First-principles data

Crystal; Symmetry; Case; Theory; Remark; Result; measured
O2 Si1; Fd-3m; +2.4% [111] uniaxial strain; PET-OMAD-S+D3(BJ) (machine-learned potential); -; lowest zone-centre optic mode frequency (negative when imaginary) -100.9 1/cm; -
delta-TiN; -; -; GGA-PBEsol; without LO-TO splitting; highest phonon wavenumber at q = 0 (without LO–TO splitting) 535 1/cm; -
Bi2 Ge1 Se2 Te2; R-3m; -; DFT-LDA; -; electronic DOS in a window of about ±0.2 eV centered on the Fermi energy 0.408 states/eV per atom; -
hexagonal-diamond Ge; P63/mmc; -2.4% biaxial strain in the (10-10) plane; DFT-LDA; doubtful: the k-mesh, or the interpolation on it, may be too coarse; lowest zone-centre optic mode frequency (negative when imaginary) 39.34 1/cm; -
Al3 As3 Ga1 P1; R3m; -; GFN1-xTB (tight binding); -; bulk modulus 65 GPa; -
Nb1 Si6 Ta2; C222; +2.4% [010] uniaxial strain; PET-MAD-S 1.6 (machine-learned potential); -; volume 14.6 Å^3/atom; -
Al3 B5 N8; Pmm2; under 1 GPa pressure; rev-vdW-DF2; doubtful; reciprocal of the direction-averaged inverse hole effective mass 1.227 m_e; -
As1 Nb1 P1 Ta1; Cm; -; r²SCAN; -; heat of formation -0.89 eV per atom; -
Cl6 Cs2 Cu1 Dy1; Fm-3m; -; HSE; -; total magnetic moment per atom 0.50 μB per atom; -
O4 Ta1 Y1; C2/m; -2% [100] uniaxial strain; GGA-PBE; -; volume 15.4 Å^3/atom; unstrained O4 Ta1 Y1 (P2/c): volume = 12.25 Å³/atom (diffraction)
Al3 As1 P2; P3m1; -; PBE+D3; -; heat of formation -0.62 eV per atom; -
Cu1 Fe1 Mn4 O8; F-43m; -; GGA-PBE; not the ground state; theoretical bandgap energy 0.00 eV; -
weberite-type Y₃TaO₇; C222₁; uniaxially strained by +2% along [010], zero transverse strain; GGA-PBEsol; -; conduction-band effective mass 1.10 m_e; -
gamma′-AlNi3; Pm-3m; -; r²SCAN+rVV10; -; "electronic DOS in a window of about ±0.2 eV centered on the Fermi energy 0.573 states/eV per atom; spin polarization near the Fermi level -62.29 %; highest spin magnetic moment among all atomic sites 0.328 μB"; ordered moment = 0.075 μB (cubic Cu3Au type (L1_2), for Ni, magnetisation)
La1 Lu1 O3; Pnma; uniaxially strained by +3% along [001], zero transverse strain; PBE0@PBE; -; theoretical minimum vertical band gap 7.961 eV; unstrained La1 Lu1 O3 (perovskite, Pnma): optical gap = 5.6 eV
cubic BaTiO₃; -; ε_biax = -0.8% in the (001) plane; GGA-PBEsol; doubtful; reciprocal of the direction-averaged inverse hole effective mass 1.143 m_e; -